{"compound": "rhombohedral lanthanum titanium oxide (La4Ti3O12)", "space_group": "R-3", "method": "PBE0", "computed band gap Eg [eV]": 5.36, "experimental value": "band gap = 3.9 eV (powder, diffuse reflectance)"}
{"compound": "wurtzite-derived Mg2PN3", "method": "LAK", "computed band gap Eg [eV]": 4.68, "experimental value": "band gap = 5.0 eV (powder, diffuse reflectance)"}
{"compound": "stannite CZSiS", "system": "under biaxial strain of +1.6% in the (110) plane, other dimensions fixed", "method": "HSE06", "computed band gap Eg [eV]": 2.41, "experimental value": "unstrained Cu2ZnSiS4 (orthorhombic, wurtzite-derived, Pmn21): band gap = 3.25 eV"}
{"compound": "orthorhombic Pb3SeTe2", "space_group": "Cmmm", "system": "at 6 GPa", "method": "TASK", "computed band gap Eg [eV]": 0.00}
{"compound": "tetragonal lithium ytterbium lutetium fluoride (Li2YbLuF8)", "space_group": "I-4", "method": "r2SCAN0", "remark": "4f levels left out", "computed band gap Eg [eV]": 11.46}
{"compound": "monoclinic cadmium mercury sulfide (CdHgS2)", "space_group": "P2_1", "method": "HSE06", "computed band gap Eg [eV]": 1.27}
{"compound": "rhombohedral Cs3Rb2AuSbP", "space_group": "R3m", "method": "DD-RSH-CAM", "computed band gap Eg [eV]": 1.69}
{"compound": "triclinic C8H14O4", "space_group": "P1", "system": "at 2 GPa", "method": "HSE06+D3(BJ)", "computed band gap Eg [eV]": 6.73}
{"compound": "cubic Ti-Ni-Ag-Al compound TiNiAgAl", "space_group": "F-43m", "method": "HSE06", "computed band gap Eg [eV]": 0.00}
{"compound": "cubic Pu-Tl compound PuTl3", "space_group": "Pm-3m", "system": "+4.5% (111) biaxial strain", "method": "PBEsol", "computed band gap Eg [eV]": 0.00}
{"compound": "orthorhombic Cu2MnSbS4", "space_group": "Fmm2", "system": "spin spiral with a rotation angle of 120°", "method": "PBEsol", "computed band gap Eg [eV]": 0.00}
{"compound": "SnO2", "space_group": "Fd-3m", "system": "-3.6% uniaxial strain along [110], other dimensions held", "method": "HSE06", "computed band gap Eg [eV]": 3.81, "experimental value": "unstrained SnO2 (rutile, P42/mnm): band gap = 3.5 eV"}